Crystal	Space group	System	Theory	Remark	Result	experiment
RuS2(100) on top of BiOBr(001)	-	-	r2SCAN+rVV10 with HSE06 band edges	this method missed its lab check	conduction offset (film less substrate) 1.02 eV	-
hexagonal antiperovskite Ba3BiN	-	conduction-band electrons	HSE06+SOC	-	highest power factor over relaxation time (300 K) 9.4 ×10¹⁰ W/(m K² s); highest power factor over relaxation time (600 K) 32 ×10¹⁰ W/(m K² s); highest power factor over relaxation time (900 K) 57 ×10¹⁰ W/(m K² s)	-
TiNiPtGa	#119	-	r2SCAN+SOC	-	orbital moments (spins along c, Ti) 0.017 μB; orbital moments (spins along c, Ni) 0.034 μB; orbital moments (spins along c, Pt) 0.028 μB; orbital moments (spins along a, Ti) 0.006 μB; orbital moments (spins along a, Pt) 0.009 μB	-
Cs2Rb3IrO6	C2/m	-	DFT-r2SCAN	-	field gradient Vzz (Ir) -16.0 ×10²¹ V/m²; field gradient's asymmetry (Ir) 0.22	-
ScIr2Zn	#123	-	DFT-r2SCAN	-	field gradient Vzz (Ir) -13.5 ×10²¹ V/m²; field gradient's asymmetry (Ir) 0.95	-
La4IrPd	#15	Mössbauer signal from 193Ir nuclei	DFT-r2SCAN	-	quadrupole splitting (Ir) -4.70 mm/s; field gradient Vzz (Ir) -28.9 ×10²¹ V/m²; field gradient's asymmetry (Ir) 0.58	-
Rh2O3(II)-type aluminum(III) oxide	-	Ga_Al defect, at the chemical potential limit most favorable to the defect	r2SCAN with HSE06 band edges	-	formation energy with Fermi level at valence band top (charge 0) 0.42 eV	-
palmierite-type strontium orthovanadate	-	-	GW (G0W0@r2SCAN)	-	calculated band gap 5.93 eV	optical gap 3.75 eV (powder, diffuse reflectance edge)
FeCoPt	#44	-	r2SCAN+SOC	-	magnetic anisotropy constant 1.83 MJ/m³; magnetic anisotropy energy 0.22 meV per magnetic atom; magnetic anisotropy field 2.9 T; magnetic hardness parameter 0.94; bound on the energy product 515 kJ/m³	-
Zr2CoRh	#31	-	r2SCAN+SOC	-	magnetic anisotropy constant 0.031 MJ/m³; magnetic anisotropy energy 0.013 meV per magnetic atom	-
Au2Ga2Al	P63/mmc	-	DFT-r2SCAN	-	field gradient Vzz (Au) -19.3 ×10²¹ V/m²; field gradient's asymmetry (Au) 0.00; quadrupole coupling size (Au) 255 MHz; highest NQR line (Au) 127 MHz	-
Tm3Pt	#62	-	DFT-r2SCAN	-	field gradient Vzz (Pt) 27.5 ×10²¹ V/m²; field gradient's asymmetry (Pt) 0.51	-
RbFeIO6	#149	-	DFT-r2SCAN	-	sizes of spin moments (with spin-orbit coupling, Fe) 1.67 μB; net spin moment (with spin-orbit coupling) 2.00 μB per formula unit	-
Ba2ZrTcO6	#225	-	r2SCAN+SOC	-	orbital moments (spins along c, Tc) -0.041 μB; orbital moments (spins along c, O) 0.002 μB; orbital moments (spins along a, Tc) -0.039 μB; orbital moments (spins along a, O) 0.002 μB	-
Ba3Sc(CO3)F7	#63	S_F defect, 16h site at (0.12, 0.24, 0.5), under the most favorable growth conditions for the defect	r2SCAN with HSE06 band edges	further charges may be stable	formation energy with Fermi level in mid gap 1.78 eV	-
PtAuTe4	C2/m	197Au Mössbauer spectrum	r2SCAN+rVV10	-	quadrupole splitting (Au) -1.20 mm/s; field gradient Vzz (Au) -11.2 ×10²¹ V/m²; field gradient's asymmetry (Au) 0.21	-